Calculated properties

compound; space group; system; method; remark; result; experiment
hcp thallium; -; pressurized to 3 GPa; GGA-PBE; -; "density of states within about 0.2 eV of the Fermi energy 0.423 states/eV per atom; average Fermi velocity 11.40 10⁵ m/s; direction-averaged Drude plasma frequency 7.944 eV; Drude plasma frequency for light polarized in the basal plane 7.422 eV; c-axis Drude plasma frequency 8.897 eV; ρ_0λ averaged over transport directions 10.34 10⁻¹⁶ Ω m²"; -
TlFeO₃; R-3c, #167; -2% isotropic strain within the (10-10) plane; revTPSS; -; "density of states within about 0.2 eV of the Fermi energy 0.438 states/eV per atom; spin polarization near the Fermi level -44.89 %; highest spin magnetic moment among all atomic sites 2.795 μB"; -
CoNiCu; Imm2, #44; -; GGA-PBE; -; "density of states within about 0.2 eV of the Fermi energy 1.149 states/eV per atom; average Fermi velocity 2.381 10⁵ m/s; spin polarization near the Fermi level -73.21 %; highest spin magnetic moment among all atomic sites 1.689 μB"; -
Si₇C; P-43m, #215; -; GGA-PBE; -; density of states within about 0.2 eV of the Fermi energy 0.047 states/eV per atom; -
MnFe₅; P2/m, #10; +1% biaxial strain in (010), no Poisson relaxation; GGA-PBEsol; -; "density of states within about 0.2 eV of the Fermi energy 1.036 states/eV per atom; spin polarization near the Fermi level 46.86 %; highest spin magnetic moment among all atomic sites 2.261 μB; elastic strain energy 3.424 meV per atom; mean in-plane normal stress in the tension-positive convention 5.088 GPa"; -
FeTaSe4; -; sheet; GGA-PBEsol; -; density of states within about 0.2 eV of the Fermi energy 0.296 states/eV per atom; -
copper antimony ditelluride; R3m, #160; -; LDA; -; density of states within about 0.2 eV of the Fermi energy 0.443 states/eV per atom; -
Ir₂Pd₂GeSi; P3m1, #156; -; GGA-PBE; -; density of states within about 0.2 eV of the Fermi energy 0.533 states/eV per atom; -
TaGeSi; I4mm, #107; -; GGA-PBEsol; -; density of states within about 0.2 eV of the Fermi energy 0.277 states/eV per atom; -
FePtPdNi; Pmmm; -; WC; -; "density of states within about 0.2 eV of the Fermi energy 0.861 states/eV per atom; average Fermi velocity 3.178 10⁵ m/s; spin polarization near the Fermi level -53.15 %; highest spin magnetic moment among all atomic sites 3.145 μB"; -
Pb₂InAsO₆; P4/mmm, #123; at the lattice parameters of Pb₂InNbO₆; LDA; -; density of states within about 0.2 eV of the Fermi energy 0.048 states/eV per atom; -
Re₃B; Cmcm, #63; pressurized to 8 GPa; WC; -; density of states within about 0.2 eV of the Fermi energy 0.548 states/eV per atom; -
AgCd; Fd-3m, #227; -; GGA-PBE; -; "density of states within about 0.2 eV of the Fermi energy 0.254 states/eV per atom; average Fermi velocity 14.89 10⁵ m/s"; -
TiHfCN; R3m, #160; strained +2.25% in shear between [1-100] and [0001]; WC; -; "density of states within about 0.2 eV of the Fermi energy 0.299 states/eV per atom; average Fermi velocity 6.660 10⁵ m/s; elastic strain energy 3.481 meV per atom; shear stress τ 4.554 GPa"; -
CaF2-type nickel disilicide; -; -; WC; -; "density of states within about 0.2 eV of the Fermi energy 0.304 states/eV per atom; average Fermi velocity 6.846 10⁵ m/s"; -
HfZrGe₂; Cmmm, #65; pressurized to 5 GPa; r²SCAN; -; "density of states within about 0.2 eV of the Fermi energy 0.341 states/eV per atom; average Fermi velocity 5.181 10⁵ m/s"; -
ZnGeSi₂N₄; I-4, #82; -1% [001] uniaxial strain; GGA-PBEsol; doubtful; density of states within about 0.2 eV of the Fermi energy 0.080 states/eV per atom; -
Ti₂Pd₃AlCl₂; I-4m2, #119; -; PBE+D3(BJ); -; density of states within about 0.2 eV of the Fermi energy 0.605 states/eV per atom; -
CsCl-type rhodium aluminide; -; -; r²SCAN; -; "density of states within about 0.2 eV of the Fermi energy 0.240 states/eV per atom; average Fermi velocity 6.071 10⁵ m/s; modulus of rigidity (Hill average) 106.7 GPa; VRH-averaged elastic modulus E 275.1 GPa; elastic modulus C11 331.9 GPa; elastic modulus C12 159.8 GPa"; -
SbNbP₂I₂; P-6m2, #187; at the lattice parameters of SbNbP₂Br₂; LDA; -; density of states within about 0.2 eV of the Fermi energy 0.483 states/eV per atom; -
CoNi; P63/mmc; -; BLYP; -; "density of states within about 0.2 eV of the Fermi energy 1.116 states/eV per atom; average Fermi velocity 3.056 10⁵ m/s; spin polarization near the Fermi level -72.81 %; highest spin magnetic moment among all atomic sites 1.672 μB"; CoNi (alloy, Fm-3m): ordered moment = 1.8 μB (for Co, neutron diffuse scattering)
GeAs₂S₂Te₂; I-4m2, #119; -; GGA-PBE; -; density of states within about 0.2 eV of the Fermi energy 0.332 states/eV per atom; -
Si₄Ge₃C; P-43m, #215; +3% [111] uniaxial strain; LDA; -; density of states within about 0.2 eV of the Fermi energy 0.074 states/eV per atom; -
La2ScVO6; P4/mmm; -; GGA-PBE; -; "density of states within about 0.2 eV of the Fermi energy 0.275 states/eV per atom; spin polarization near the Fermi level 94.58 %; highest spin magnetic moment among all atomic sites 1.897 μB"; -
AlCu; R-3m; on the lattice of PtCu; GGA-PBEsol; -; density of states within about 0.2 eV of the Fermi energy 0.340 states/eV per atom; -
FeZnPBr; Pm, #6; +1.6% isotropic strain within the (100) plane; GGA-PBE; -; "density of states within about 0.2 eV of the Fermi energy 0.659 states/eV per atom; highest spin magnetic moment among all atomic sites 2.713 μB; elastic strain energy 2.021 meV per atom; mean in-plane normal stress in the tension-positive convention 1.100 GPa"; -
AlVAs₂Br₂; I-4m2, #119; +3% isotropic strain within the (001) plane; r²SCAN; doubtful; density of states within about 0.2 eV of the Fermi energy 1.100 states/eV per atom; -
hafnium carbide; P6₃/mmc, #194; pressurized to 10 GPa; GGA-PBE; -; density of states within about 0.2 eV of the Fermi energy 0.220 states/eV per atom; -
TaNbCN; Pmm2, #25; +2.4% isotropic strain within the (010) plane; GGA-PBE; -; "density of states within about 0.2 eV of the Fermi energy 0.583 states/eV per atom; average Fermi velocity 3.444 10⁵ m/s; elastic strain energy 26.10 meV per atom; mean in-plane normal stress in the tension-positive convention 14.79 GPa"; -
L12 NbRu₃; Pm-3m, #221; -1.6% isotropic strain within the (001) plane; r²SCAN; -; "density of states within about 0.2 eV of the Fermi energy 1.048 states/eV per atom; average Fermi velocity 5.079 10⁵ m/s; elastic strain energy 8.683 meV per atom; mean in-plane normal stress in the tension-positive convention -6.446 GPa"; -
MoReS3Se; P3m1; +1.5% biaxial strain in the (0001) plane; optB88-vdW; -; density of states within about 0.2 eV of the Fermi energy 0.484 states/eV per atom; -
Zr₄CN₃; Pm-3m, #221; -2.4% isotropic strain within the (001) plane; r2SCAN+D3(BJ)-ATM+SOC; -; density of states within about 0.2 eV of the Fermi energy 0.266 states/eV per atom; -